| Compound | Symmetry | observed | Theory | Result |
|---|---|---|---|---|
| Cu2GaVSe4 | I-4, no. 82 | - | HSEsol | net spin moment 0.25 Bohr magnetons per atom |
| HfIr3 | Pm-3m | volume 15.23 Å³/atom (diffraction) | r2SCAN+rVV10 | mean atomic volume 15.2 Å³/atom |